1. LiCu₂Zn [P4/mmm]: optB86b-vdW energy of formation -0.10 eV/atom
2. Pb3ZrTi2O9 [Cmm2]: r2SCAN+rVV10 (remark: doubtful: it includes the strain energy of another functional's geometry) energy of formation -2.64 eV/atom
3. ordered Mg₀.₅Zn₀.₅Se [R3m]: DFT-LDA lattice constant a 4.041 Å, lattice constant c 19.94 Å, density 4.374 g/cm³, mean distance to the nearest neighbour 2.448 Å, shortest distance from Mg to its first shell of neighbours 2.506 Å, longest distance from Mg to its first shell of neighbours 2.553 Å
4. TiSiC₂ [P3m1]: rev-vdW-DF2 (remark: doubtful) mean electron mass 0.92 m_e
5. ordered InGa₀.₅Al₀.₅O₃ [P6̄m2], under 4 GPa pressure: DFT-LDA volume 10.7 Å³/atom
6. Fe₅Co₂PdNi₂ [P4/mmm], -0.75% strain applied along the [001] axis: GGA-PBE lattice constant a 2.984 Å, lattice constant c 13.45 Å, density 8.608 g/cm³, mean distance to the nearest neighbour 2.479 Å, shortest distance from Ni to its first shell of neighbours 2.464 Å, longest distance from Ni to its first shell of neighbours 2.612 Å
7. BiSbTe3, sheet: r2SCAN meta-GGA (remark: doubtful) ionization energy 5.37 eV
8. MnCoPtNi [Pmmm]: GGA-PBE net moment 1.40 μB/atom
9. α-trilithium antimonide, under 4.5 GPa pressure: GGA-PBE volume 17.6 Å³/atom; vs measured: Li3Sb (P63/mmc) at ambient pressure: volume = 19.88 Å³/atom (diffraction)
10. Ca5Fe2Sb6 [Pbam]: GGA-PBE net moment 0.51 μB/atom
11. cubic tripotassium antimonide: r2SCAN meta-GGA (remark: doubtful) hole mass (harmonic mean over directions) 0.607 m_e
12. InHF2 [P4/mmm]: PBEsol+D3(BJ) volume 16.1 Å³/atom
13. SnTe [P63/mmc], started as wurtzite: r2SCAN meta-GGA density 5.065 g/cm³, mean distance to the nearest neighbour 3.111 Å, lattice constant a 5.388 Å, lattice constant c 6.423 Å, shortest distance from Sn to another atom 3.111 Å; vs measured: SnTe (cubic, Fm-3m): density = 6.5 g/cm³ (298 K)
14. GaIn₂BN₄ [Cm]: HSE06@PBE computed smallest direct gap 1.293 eV
15. Mg₂MnGa₃ [Cmcm]: GGA-PBE largest spin moment on one atom 2.310 μB
16. ordered Ba₀.₅Ca₀.₅HfO₃ [Amm2]: DFT-LDA energy of formation -3.64 eV/atom
17. Mn₃Ni₃Sn₂ [Pm], -2.4% strain applied along the [100] axis: MACE-MPA-0 (machine-learned potential) volume 14.1 Å³/atom
18. ordered W₀.₂₅Mo₀.₇₅SSe [Pm]: rev-vdW-DF2 mean electron mass 0.65 m_e
19. kesterite Cu₂ZnGeTe₄, +1.6% (001) biaxial strain: DFT-LDA energy relative to the unstrained cell 3.030 meV/atom, mean in-plane stress, positive in tension 1.147 GPa
20. molybdenum(IV) telluride, 2D sheet, +0.8% in-plane uniaxial strain perpendicular to the shortest lattice vector: DFT-LDA hole mass (harmonic mean over directions) 0.647 m_e, energy relative to the unstrained cell 0.621 meV/atom, uniaxial stress, positive in tension 0.696 N/m
21. Li2PdO2 [Immm], +1% biaxial strain in the (100) plane: RPBE lowest optical phonon at the zone centre (negative if imaginary) 228.2 cm⁻¹
22. CsVI₃ [P6₃/mmc], spin-unpolarized: HSE03 (remark: doubtful: it includes the strain energy of another functional's geometry) energy relative to the ferromagnetic start 3003 meV per V atom
23. ordered InAs₀.₇₅P₀.₂₅ [P4̄3m]: MACE-MPA-0+D3(BJ) (machine-learned potential) volume 28.0 Å³/atom
24. WAl₅ [P6₃22]: WC energy of formation -0.16 eV/atom